When MgHg<sub>2</sub>Zn<sub>2</sub>Te<sub>5</sub> (I-4m2) is calculated with PET-MAD-S 1.6 (machine-learned potential), the Voigt–Reuss–Hill shear modulus is 16.06 GPa, the VRH Young's modulus is 42.64 GPa, the elastic stiffness c11 is 66.21 GPa, the elastic stiffness c12 is 21.13 GPa, the elastic stiffness c13 is 35.12 GPa and the elastic stiffness c33 is 56.88 GPa.

In experiments on CdP2 (P43212), the band gap is 2.02 eV (single crystal, 293 K). We ran r2SCANh on cadmium diphosphide (I4<sub>1</sub>22) and found that its calculated band-gap energy is 1.47 eV.

We ran SevenNet-0 (machine-learned potential) on Mg2IrCu3 (R-3m) and found that its formation enthalpy is -0.25 eV per atom.

We ran MACE-MPA-0 (machine-learned potential) on K3RbIn2Sb2 (Pm) and found that its formation enthalpy is -0.32 eV per atom.

In experiments on PtSe2 (1T, P-3m1), the band gap is 0.62 eV (film, bilayer, scanning tunneling spectroscopy). When platinum diselenide (R-3m) is calculated with DFT (LDA) (remark: doubtful: the gap is so narrow that the bands may be crossed or inverted), the calculated band-gap energy is 0.02 eV.

When Ba<sub>3</sub>PtO<sub>4</sub> (I4/mmm) (-1% biaxial strain in the (001) plane) is calculated with DFT-r2SCAN, the strain energy is 3.673 meV atom⁻¹ and the mean in-plane normal stress in the tension-positive convention is -3.278 GPa.

We ran HISS on V5Al (Cmmm) (at 20 GPa) and found that its electronic DOS in a window of about ±0.2 eV centered on the Fermi energy is 0.501 states/eV per atom.

When Ba<sub>2</sub>Sc<sub>2</sub>Ag<sub>2</sub>Te<sub>5</sub>Se (Amm2) is calculated with r2SCAN+D3(BJ)-ATM, the V/N is 29.4 Å3/atom.

We ran DFT-r2SCAN on Ag<sub>2</sub>CdSnSe<sub>4</sub> (I-42m) (+4.5% biaxial strain in the (110) plane) and found that its lowest Γ-point phonon frequency excluding acoustic modes (imaginary reported as negative) is 32.40 cm⁻¹.

We ran r2SCAN+rVV10 on TiIrSi (P-62m) and found that its V/N is 14.3 Å3/atom.

We ran DFT-r2SCAN on Ba<sub>2</sub>Hg<sub>3</sub>Ga (Pmm2) and found that its V/N is 31.2 Å3/atom.

When Ti<sub>2</sub>SiGeO<sub>8</sub> (I-4m2) (on the lattice of Hf2SiGeO8) is calculated with DFT-HSE06 (remark: without LO-TO splitting), the highest Γ-point phonon frequency is 895 cm⁻¹.